Calculated properties

r2SCAN meta-GGA gives Cr₄RhPd [#216] a K0 of 118 GPa.

r2SCAN meta-GGA predicts that Sr₂Pd₄ZnGe₃ [#115] has a K0 of 93 GPa.

r2SCAN+rVV10 gives C₁₀H₉NO₄ [#2] a K0 of 16 GPa.

r2SCAN meta-GGA gives PdBi [#194] a K0 of 100 GPa.

r2SCAN meta-GGA gives TiNiAu [#107] a K0 of 182 GPa.

r2SCAN+rVV10 gives AuAsTe [#29] a K0 of 40 GPa.

r2SCAN meta-GGA gives Y2PtCu3 [Pmm2] a K0 of 98 GPa.

r2SCAN+rVV10 predicts that α-SnS has a K0 of 33 GPa. In experiments on it, the bulk modulus is 36.6 GPa (synchrotron powder XRD under pressure).

r2SCAN meta-GGA gives CrFeB [#46] a K0 of 211 GPa.

r2SCAN meta-GGA predicts that Y₃Zn₂ [#123] has a K0 of 56 GPa.

r2SCAN meta-GGA predicts that CaAg₁₂ [#139] has a K0 of 87 GPa.

r2SCAN meta-GGA gives Hf3N2 [R3m] a K0 of 212 GPa.

r2SCAN meta-GGA gives LaRh4Sn6 [I-42m] a K0 of 117 GPa.

r2SCAN meta-GGA gives Cu2CoGa [P4/mmm] a K0 of 158 GPa.

r2SCAN meta-GGA gives NiRh₃Ge₄ [#6] a K0 of 168 GPa.

r2SCAN+rVV10 predicts that molybdenite (MoS₂) [#194] has a K0 of 55 GPa. When it is measured, the bulk modulus is 53.4 GPa (powder, energy-dispersive synchrotron XRD in a diamond anvil cell).

r2SCAN meta-GGA gives double perovskite Sr₂YTaO₆ a K0 of 150 GPa.

r2SCAN meta-GGA gives Cs₂CdCr₄O₁₄·2H₂O [#2] a K0 of 23 GPa.

r2SCAN+rVV10 gives BaTeS3 [Pnma] a K0 of 31 GPa.

r2SCAN+rVV10 gives Ga5P3Te3 [Pmm2] a K0 of 59 GPa.

r2SCAN+rVV10 gives C₆H₁₈FeHgN₄S₅Sb₂ [#2] a K0 of 18 GPa.

r2SCAN meta-GGA predicts that Ba8Pt3Ag2 [C2/m] has a K0 of 20 GPa.

r2SCAN+rVV10 gives Cs₃In₂Cl₉ [#167] a K0 of 18 GPa.

r2SCAN+rVV10 predicts that InZr₄Se₈ [#166] has a K0 of 22 GPa.

r2SCAN meta-GGA predicts that MgIr₄B₄ [#86] has a K0 of 230 GPa.

r2SCAN meta-GGA gives YRh₂P [#63] a K0 of 166 GPa.

r2SCAN meta-GGA predicts that Zr₄CuAl [#124] has a K0 of 105 GPa.

r2SCAN meta-GGA gives BaMgAu₂Zn [#119] a K0 of 54 GPa.

r2SCAN+rVV10 predicts that GeAsP [C2] has a K0 of 26 GPa.

r2SCAN meta-GGA predicts that GaAl2N3 [Cm] has a K0 of 207 GPa.

r2SCAN+rVV10 gives CuC₃N₃H₄Cl [#2] a K0 of 25 GPa.

r2SCAN meta-GGA predicts that Dy4Rh7Ge6 [Im-3m] has a K0 of 147 GPa.